DFT results

| formula | symmetry | system | method | remark | result | observed |
|---|---|---|---|---|---|---|
| ZrGe2O6 | P-31m | +4.5% shear strain between [11-20] and [0001] | HSE06+BSE | - | binding energy of the lowest zero-momentum exciton 0.574 eV; first bright exciton energy E<sub>X</sub> 4.835 eV; n at 589 nm including e–h interaction 2.144 | - |
| Sr4CdHgAs4 | Cm | - | SG4 | - | ΔE<sub>f</sub> -0.9 eV/atom | - |
| Ta3NbAsP3 | Cm | - | MS1 | doubtful: it includes the strain energy of another functional's geometry | ΔE<sub>f</sub> -0.8 eV/atom | - |
| Al<sub>5</sub>PAsSb<sub>3</sub> | Imm2, no. 44 | pressure: 1 GPa | MS0 | - | computed direct band gap 1.406 eV | - |
| RbBrF<sub>2</sub> | R-3m, no. 166 | - | PBEsol | without LO-TO splitting | highest-frequency Γ mode without LO–TO splitting 457 cm⁻¹ | - |
| Ca2PdZn2 | C2/m | - | AM05 | - | density of states within about 0.4 eV of the Fermi energy 0.499 states/eV per atom | - |
| Pd<sub>2</sub>InF<sub>8</sub> | C2/m, no. 12 | [010] axis strained uniaxially by +1% | LDA | - | density of states within about 0.4 eV of the Fermi energy 0.260 states/eV per atom; strain energy 0.464 meV per atom; axial stress under uniaxial loading (tensile positive) 1.108 GPa | - |
| Ba<sub>2</sub>YPdO<sub>6</sub> | Fm-3m, no. 225 | - | HSE06 | - | computed band gap 0.0 eV | - |
| GaCl<sub>2</sub>Br | C2/m, no. 12 | pressure: 1.5 GPa | HSE06+D3 | without LO-TO splitting | highest-frequency Γ mode without LO–TO splitting 438 cm⁻¹ | - |
| ZnTlAlS<sub>3</sub>Te | P1, no. 1 | - | r2SCAN | - | ΔE<sub>f</sub> -0.7 eV/atom | - |
| Cd<sub>4</sub>SnS<sub>5</sub> | I4/mmm, no. 139 | - | PET-OMAD-S (machine-learned potential) | - | cell volume per atom 20 Å3/atom | - |
| BaZnAl<sub>3</sub> | I4mm, no. 107 | - | HISS | - | density of states within about 0.2 eV of the Fermi energy 0.227 states/eV per atom | - |
| anti-NiAs-type niobium nitride | - | uniaxial [1-100] strain of +1.5%, laterally clamped | PBEsol | - | density of states within about 0.2 eV of the Fermi energy 0.213 states/eV per atom; average Fermi velocity 4.701 10⁵ m/s; strain energy 4.465 meV per atom; axial stress under uniaxial loading (tensile positive) 8.909 GPa | - |
| Sr<sub>2</sub>AgSb | R-3m, no. 166 | - | PET-OMat-S (machine-learned potential) | - | bulk modulus B 32 GPa | - |
| anatase titanium dioxide | I4<sub>1</sub>/amd, no. 141 | [110] axis strained uniaxially by +1.5% | PBEsol | - | wavenumber of the lowest-lying optical phonon at the Brillouin zone centre (negative if imaginary) 123.5 cm⁻¹; average lattice thermal conductivity at 300 K 8.896 W/m·K; 300 K lattice thermal conductivity (LTC) transverse to the c axis 10.82 W/m·K; c-axis phonon thermal conductivity κ<sub>ph</sub> at T = 300 K 5.040 W/m·K; average lattice thermal conductivity of the isotopically pure crystal at 300 K 8.922 W/m·K | TiO2 (I41/amd): thermal conductivity 13.9 W/(m K) (film, 345 nm, in the basal plane, 295 K, beam-offset time-domain thermoreflectance), thermal conductivity 4.3 W/(m K) (film, 345 nm, along c, 295 K, time-domain thermoreflectance); TiO2 (anatase, I41/amd): thermal conductivity 5.7 W/(m K) (300 nm polycrystalline sputtered film, through-thickness, electrical conductivity below 3 S/m, pulsed light heating thermoreflectance) |
| Sr<sub>4</sub>N<sub>2</sub>HI | R-3m, no. 166 | - | HSE06 | - | cell volume per atom 23 Å3/atom | - |
| ScZrSi<sub>4</sub> | F-43m, no. 216 | - | PBEsol | - | wavenumber of the lowest-lying optical phonon at the Brillouin zone centre (negative if imaginary) 128.0 cm⁻¹ | - |
| TaPd2 | I4/mmm | - | r2SCAN | - | density of states within about 0.2 eV of the Fermi energy 0.442 states/eV per atom; average Fermi velocity 4.527 10⁵ m/s | - |
| CrAu5 | Cmmm | -0.75% biaxial strain in the (001) plane | PBEsol | - | density of states within about 0.4 eV of the Fermi energy 0.416 states/eV per atom; maximum phonon frequency at Γ (simulation cell) 193.1 cm⁻¹; largest atomic spin magnetic moment 3.662 μ_B; strain energy 0.495 meV per atom; average in-plane normal stress (+ tensile, − compressive) -0.863 GPa | - |
| Mg<sub>2</sub>YPd<sub>2</sub> | I4/mmm, no. 139 | - | HSE06 | without LO-TO splitting | highest-frequency Γ mode without LO–TO splitting 337 cm⁻¹ | - |
| La2AsSb | R-3m | - | PET-MAD-S 1.6 (machine-learned potential) | - | cell volume per atom 32 Å3/atom | - |
| NaAlPb<sub>2</sub>O<sub>6</sub> | R3, no. 146 | - | r2SCAN | - | cell volume per atom 12 Å3/atom | - |
| Ag3TiRh4 | P4/mmm | - | PET-OMAD-S (machine-learned potential) | - | bulk modulus B 187 GPa | - |
| TaTiPd2Cu2Al2 | P-4m2 | - | WC | doubtful: it includes the strain energy of another functional's geometry | ΔE<sub>f</sub> -0.4 eV/atom | - |